Calculated properties

According to HSE06@PBE, a (110)-oriented surface of pyrite-type zinc diselenide (space group #205) (6.6 Å film) has a valence band maximum below the vacuum level of 5.57 eV.
In experiments on BaAg2S2 (P-3m1), the volume is 23.97 Å³/atom (diffraction). At the DFT-PBEsol level, BaAg2S2 (space group P-3m1) shows an atomic volume of 23.0 A^3/atom.
According to DFT (LDA), N substituting for S (site 1 of 3) in Sn2PtS6 (space group P-3m1) (1 in 24) (remark: doubtful: it includes the strain energy of another functional's geometry) has a substitution energy E<sub>sub</sub> of 3.24 eV.
According to DFT-PBEsol, the neutral point defect Fe<sub>B</sub> in iron hemiboride (space group #140) (24-atom cell, Fe-rich) has a ΔE<sub>f</sub> of 1.65 eV.
According to DFT-PBEsol, a sheet of Ti3ZrSe7Te has a WF of 5.27 eV.
According to DFT-PBEsol, the point defect Ga<sub>Ge</sub> in magnesium germanium nitride (space group #156) (1 in 9) has a lattice constant a of 3.202 Å, a unit-cell edge length c of 5.389 Å, an avg. dopant–NN distance of 1.846 Å and a ΔV/V (per-atom volumes) of -0.040 %.
According to DFT-PBEsol, β-PtAl has an atomic volume of 14.3 A^3/atom.
At the DFT-PBE level, the neutral point defect V<sub>O</sub> (site 5 of 8) in ordered Hf<sub>0.25</sub>Zr<sub>0.25</sub>Ti<sub>0.5</sub>O<sub>2</sub> (space group #25) (24-atom cell) (remark: doubtful: the moment doesn't fit the electron count, so bands are partly filled on this k-mesh) shows a theoretical maximum bandgap in the neighbourhood of the Fermi energy of 2.138 eV and a theoretical HOMO-LUMO gap of 0.000 eV.
According to DFT-PBE, the (101) surface of PtS (space group P42/mmc) (9.0 Å film) has a conduction band minimum below the vacuum level of 5.06 eV.
At the DFT-PBE level, a (001)-oriented surface of Co-Al compound CoAl<sub>5</sub> (space group #10) (19.4 Å film) (remark: doubtful: it includes the strain energy of another functional's geometry) shows an E<sub>surf</sub> of 0.94 J m-2.
According to DFT-r2SCAN, a (11-20)-oriented surface of ordered AlP<sub>0.5</sub>As<sub>0.5</sub> (space group #156) (6.0 Å film) has a conduction band minimum below the vacuum level of 4.42 eV.
At the DFT-r2SCAN level, the neutral point defect V<sub>N</sub> (next to 3 Nb and 3 Zr) in hafnium zirconium niobium nitride Hf<sub>2</sub>Zr<sub>2</sub>NbN<sub>5</sub> (space group #160) (40-atom cell) shows a DOS within ~0.4 eV of E<sub>F</sub> of 0.326 states/eV per atom.
At the DFT-PBE level, ordered GaP<sub>0.8</sub>As<sub>0.2</sub> (space group #8) (remark: without LO-TO splitting) shows a top zone-centre optical mode of 364 cm^-1.
According to PET-OMat-S (machine-learned potential), FeCo4 (space group C2/m) has an arithmetic mean of the Voigt and Reuss shear moduli of 78.40 GPa, a VRH-averaged elastic modulus E of 204.4 GPa, a VRH Poisson's ratio of 0.303, an isotropic aggregate V<sub>P</sub> of 5.628 km s⁻¹, a transverse wave speed c<sub>T</sub> in a polycrystalline solid of 2.990 km s⁻¹ and a Debye characteristic temperature from elastic data of 446.7 K.
According to DFT-r2SCAN, a (100)-oriented surface of ordered InP<sub>0.8</sub>As<sub>0.2</sub> (space group #44) (8.5 Å film) (remark: doubtful: it includes the strain energy of another functional's geometry) has an E<sub>surf</sub> of 0.67 J m-2.
At the DFT (LDA) level, a (110)-oriented surface of iron cobalt boride Fe<sub>3</sub>CoB<sub>2</sub> (space group #42) (3.5 Å film) shows a WF of 4.79 eV.